Calculated properties

Task: estimate the HISS result for CoNi3Mn2 (space group P2/m, No. 10) (on the lattice of CoNi3Al2) (remark: doubtful: it relaxed to a cell whose proportions differ from the given one's by over 8%).
Answer: net magnetization 2.2 Bohr magnetons per atom

Task: estimate the DFT (PBEsol) result for Co7Ga (space group Fm-3m).
Answer: net magnetization 1.2 Bohr magnetons per atom

Task: estimate the OFR2 result for YCo2P2 (space group I4/mmm) (-0.8% biaxial strain in the (100) plane).
Answer: net magnetization 0.3 Bohr magnetons per atom

Task: estimate the PBEsol+SOC result for full-Heusler TiMn2Si.
Answer: net magnetization 0.5 Bohr magnetons per atom

Q: What does PBEsol+SOC give for Co2AlNi2 (space group C2/m, No. 12)?
A: The net magnetization is 0.6 Bohr magnetons per atom.

Task: estimate the DFT-LDA result for MnFe2Al3 (space group Cmmm).
Answer: net magnetization 0.0 Bohr magnetons per atom

Q: What does AK13 give for Sr2MnSnO6 (space group I4/m, No. 87) (-1.2% biaxial strain in the (001) plane)?
A: The net magnetization is 0.3 Bohr magnetons per atom.

Task: estimate the r2SCAN+rVV10 result for ZrTi2Co6Ge3 (space group Immm, No. 71).
Answer: net magnetization 0.5 Bohr magnetons per atom

Q: What does PBEsol+SOC give for MgFeF6 (space group R-3, No. 148) (+2.4% biaxial strain in the (0001) plane)?
A: The net magnetization is 0.5 Bohr magnetons per atom.

Task: estimate the DFT (PBEsol) result for TiMoS3Te (space group P3m1, No. 156).
Answer: net magnetization 0.0 Bohr magnetons per atom

Q: What does DFT (r2SCAN) give for DyRuSi3 (space group I4mm, No. 107)?
A: The net magnetization is 1.0 Bohr magnetons per atom.

Task: estimate the DFT (r2SCAN) result for MoFe2ScN (space group P4/mmm) (on the lattice of MoFe2GaN).
Answer: net magnetization 0.8 Bohr magnetons per atom

Task: estimate the optB86b-vdW+U result for MnNiPdO6 (space group P312, No. 149).
Answer: net magnetization 0.3 Bohr magnetons per atom

When FePt (P4/mmm) is measured, the net moment is 1.7 μB/atom.
Q: What does OFR2 give for fct FePt?
A: The net magnetization is 1.6 Bohr magnetons per atom.

Q: What does N12 give for CrNiSe2 (space group P-31m) (remark: not the ground state)?
A: The net magnetization is 0.6 Bohr magnetons per atom.

When unstrained Mn3Ge (D0_22, I4/mmm) is measured, the saturation moment per atom is 0.23 μB (298 K, composition Mn3.4Ge).
Q: What does DFT (r2SCAN) give for D019 Mn3Ge (+2.4% biaxial strain in the (11-20) plane, other dimensions held)?
A: The net magnetization is 2.7 Bohr magnetons per atom.

Task: estimate the SOGGA result for BeMn3Se4 (space group R3m, No. 160) (remark: not the ground state).
Answer: net magnetization 1.9 Bohr magnetons per atom

Q: What does hybrid DFT (HSE06) give for DyPtSi3 (space group I4mm, No. 107)?
A: The net magnetization is 1.0 Bohr magnetons per atom.

Q: What does DFT-LDA give for MnInAl2 (space group I4/mmm, No. 139)?
A: The net magnetization is 0.6 Bohr magnetons per atom.

Task: estimate the DFT (PBEsol) result for CrNb (space group Pm-3m, No. 221) (on the lattice of TiNb).
Answer: net magnetization 0.0 Bohr magnetons per atom

Q: What does PBEsol+SOC give for Ni2CuZn (space group C2/m, No. 12)?
A: The net magnetization is 0.0 Bohr magnetons per atom.

Q: What does hybrid DFT (HSE06) give for Co3PdC (space group Pm-3m, No. 221)?
A: The net magnetization is 1.3 Bohr magnetons per atom.

Q: What does MGGAC give for NiTa2O6 (space group P42/mnm)?
A: The net magnetization is 0.2 Bohr magnetons per atom.

Task: estimate the DFT (r2SCAN) result for MnO2 (space group Pnnm, No. 58) (at 4.5 GPa).
Answer: net magnetization 1.0 Bohr magnetons per atom